Calculations on Ti$_2$MnFe intermetallic (P4/mmm) with LDA (VWN) yield a density of states within about 0.2 eV of the Fermi level of 0.833 states/eV per atom, a mean Fermi velocity of 3.167 10⁵ m/s, a spin polarisation near the Fermi level of -14.03 % and a largest spin moment on one atom of 0.327 μB.
Calculations on the rhenium manganese indium carbide Re$_3$Mn$_3$In$_2$C$_2$ (P4mm) (+0.5% equibiaxial strain in (110)) with SevenNet-l3i5 (machine-learned potential) (remark: not the ground state) yield a volume of 13.6 Å³ per atom.
Calculations on cubic MoCaO$_3$ (at p = 12 GPa) with PBE yield a volume of 11.7 Å³ per atom. In the lab, MoCaO3 (Pnma) at ambient pressure shows a volume of 11.84 Å³/atom (diffraction).
With PBE, we obtain for a 2D slab of chromium bromide CrBr$_3$ a largest spin moment on one atom of 2.934 μB.
With r2SCAN, we obtain for GeSe (F$\bar{4}$3m) a density of states within about 0.2 eV of the Fermi level of 0.137 states/eV per atom.
Calculations on the hafnium zirconium oxide HfZrO$_4$ (P2$_1$/m) with LDA (remark: doubtful) yield a hole mass (harmonic mean over directions) of 1.849 m_e.
Calculations on L12 Pd3Fe (Pm-3m) with SCAN yield a density of states within about 0.2 eV of the Fermi level of 0.603 states/eV per atom, a mean Fermi velocity of 3.682 10⁵ m/s, a spin polarisation near the Fermi level of -52.41 % and a largest spin moment on one atom of 3.532 μB. When it is measured, the ordered moment is 3.1 μB (ordered, for Fe).
With PBE, we obtain for PbSb2O6-type CaSb$_2$O$_6$ a static dielectric constant of 9.8.
Calculations on Li2TaAsO6 (R3) with PBEsol yield a formation energy of -2.19 eV per atom.
Calculations on HfSiO$_4$ (P2$_1$) (-3% equibiaxial strain in (001)) with MACE-MPA-0 (machine-learned potential) yield a volume of 19.4 Å³ per atom. In experiments on unstrained HfSiO4 (I41/amd), the volume is 10.73 Å³/atom (diffraction).
With LDA, we obtain for the chromium nickel arsenide CrNiAs (P$\bar{6}$2m) (remark: doubtful: it includes the strain energy of another functional's geometry) a formation energy of -0.10 eV per atom.
With SevenNet-0 (machine-learned potential), we obtain for Co2RuSi6 (P-3m1) an elastic constant C11 of 171.6 GPa, an elastic constant C12 of 152.1 GPa, an elastic constant C13 of 167.4 GPa, an elastic constant C33 of 232.0 GPa and an elastic constant C44 of 29.13 GPa.
With LDA, we obtain for Al$_4$Sb$_3$Bi (Pmm2) a volume of 28.9 Å³ per atom.
With r2SCAN, we obtain for NaCl-type SnSb (uniaxial [001] strain of -0.5%) a density of states within about 0.2 eV of the Fermi level of 0.386 states/eV per atom, a mean Fermi velocity of 14.47 10⁵ m/s, an energy relative to the unstrained cell of 0.276 meV/atom and a uniaxial stress, positive in tension of -0.644 GPa.
With PBEsol, we obtain for the lead hafnium titanium oxide Pb$_2$HfTiO$_6$ (P4mm) (+1.6% equibiaxial strain in (001), other strain components zero) a hole mass (harmonic mean over directions) of 0.588 m_e.
With PBEsol, we obtain for the barium zinc fluoride BaZn$_2$F$_6$ (P$\bar{3}$m1) (remark: doubtful) a hole mass (harmonic mean over directions) of 7.001 m_e.
With PBEsol, we obtain for In3AlN4 (P-43m) a calculated smallest direct gap of 0.523 eV.
With MS2, we obtain for Zn2SiGeP4 (Pc) a mean electron effective mass of 0.44 electron masses.
With PET-OMat-S (machine-learned potential), we obtain for the iron nickel boride FeNiB$_2$ (Amm2) (uniaxial [010] strain of -2.4%) an energy relative to the unstrained cell of 3.344 meV/atom and a uniaxial stress, positive in tension of -5.546 GPa.
With PBE, we obtain for the gold lithium chloride AuLi$_5$Cl$_6$ (R3) (remark: doubtful) a hole mass (harmonic mean over directions) of 2.474 m_e.
With PBEsol, we obtain for BaNCSCl (P2$_1$/m) (uniaxial [010] strain of -1.5%) a volume of 22.1 Å³ per atom. In experiments on unstrained BaNCSCl (P21/m), the volume is 23.32 Å³/atom (diffraction).
With PBE, we obtain for the lanthanum scandium aluminum oxide LaScAl$_2$O$_6$ (P4/mmm) (at p = 5 GPa) a mean electron effective mass of 0.79 electron masses.
With r²SCAN+rVV10, we obtain for the lanthanum yttrium scandium oxide LaYSc$_2$O$_6$ (P4/mmm) (remark: doubtful: it includes the strain energy of another functional's geometry) a formation energy of -3.57 eV per atom.
With PBE, we obtain for the niobium molybdenum titanium silicide NbMoTi$_2$Si$_4$ (Pmm2) a calculated band gap of 0.00 eV.